First-principles data

Experimentally, unstrained GeO2 (rutile-type, P42/mnm) has a highest zone-centre phonon of 873 cm⁻¹ (300 K, micro-Raman spectroscopy). Within rSCAN, rutile germanium dioxide (ε_[001] = +2%, uniaxial) (remark: without LO-TO splitting) is found to have a top zone-centre optical mode of 867 cm^-1.
Within DFT-PBE, As2BGa (R3m, No. 160) (at 3 GPa) (remark: doubtful: the gap is so narrow that the bands may be inverted) is found to have a conduction-band effective mass of 0.11 m₀.
Within DFT-PBE, AsNb2P (Imm2, No. 44) (ε_[100] = -0.5%, uniaxial) is found to have a softest optical mode frequency at q = 0 (negative if unstable) of 155.2 cm^-1.
As measured, PtSi (Pnma) has a formation enthalpy of -120 kJ/mol (298.15 K). Within DFT-PBE, orthorhombic PtSi (Pnma) is found to have a formation energy of -0.67 eV/atom.
Within SevenNet-l3i5 (machine-learned potential), marcasite-type FeSe2 (Pnnm) (+2% biaxial strain in the (010) plane) is found to have an E_strained − E_unstrained of 7.583 meV atom⁻¹ and a mean biaxial stress (tension positive) of 3.644 GPa.
Within EAM (force field), W5Mo2 (Fmmm) (remark: without LO-TO splitting) is found to have a top zone-centre optical mode of 268 cm^-1.
Al5Co4NbTi2 (Pm, No. 6) (-1.5% (100) biaxial strain) was studied in DFT-PBEsol, where its near-Fermi-level density of states (DOS, window half-width ≈ 0.4 eV) equals 0.773 states/eV per atom, its E_strained − E_unstrained equals 5.119 meV atom⁻¹ and its mean biaxial stress (tension positive) equals -4.249 GPa.
Within MACE-MPA-0 (machine-learned potential), Y2Ga3N5 (R-3m) is found to have an elastic tensor component C11 of 249.2 GPa, an elastic tensor component C12 of 127.1 GPa, an elastic tensor component C13 of 82.59 GPa, an elastic tensor component C33 of 324.4 GPa and an elastic tensor component C44 of 48.58 GPa.
In experiments on EuPb3 (Pm-3m), the volume is 29.74 Å³/atom (diffraction). Within DFT-r2SCAN, EuPb3 (P4/mmm) is found to have an atomic volume of 29.7 A^3/atom.
Measurements on Si (Fd-3m) find a shear modulus of 64 GPa (300 K), a Young's modulus of 160 GPa (300 K, nominal value), a Poisson's ratio of 0.279 and a Knoop hardness of 1150 kgf/mm² (cubic, 298 K). diamond cubic Si (Fd-3m) was studied in DFT-PBE, where its G_Hill equals 62.12 GPa, its aggregate Young's modulus Y (VRH) equals 151.1 GPa, its energy relative to the C2/m phase equals -69.25 meV atom⁻¹, its ν (Hill average) equals 0.216 and its calculated Vickers hardness (empirical relation) equals 9.380 GPa.
GeHgO3 (C2/m, No. 12) was studied in SevenNet-0 (machine-learned potential) (remark: doubtful: it relaxed to a cell whose proportions differ from the given one's by over 8%; without LO-TO splitting), where its top zone-centre optical mode equals 707 cm^-1.
Ge5Si3 (Cm) (-4.5% biaxial strain in the (001) plane) was studied in DFT-PBE, where its lattice constant a equals 25.94 Å, its cell length b equals 3.803 Å, its lattice parameter c equals 7.033 Å, its density equals 4.401 g/cm³, its mean NN distance equals 2.373 Å and its shortest Ge–neighbor distance in the first coordination shell equals 2.369 Å.
hexagonal tungsten mononitride (P-6m2, No. 187) (ε_[11-20] = +1.5%, uniaxial) was studied in DFT-r2SCAN (remark: without LO-TO splitting), where its top zone-centre optical mode equals 479 cm^-1.
Within SevenNet-l3i5 (machine-learned potential), CGeTi2 MAX phase (ε_[0001] = +1%, uniaxial) is found to have an atomic volume of 13.5 A^3/atom.
Fe6Ge6Zr (P6/mmm, No. 191) (FM state) was studied in DFT-PBEsol, where its magnetic moment equals 0.81 μB per atom.
Sr2ZrSnO6 (I4/m) was studied in PBE+SOC (remark: doubtful), where its harmonic mean of the directional hole effective masses equals 2.362 m₀.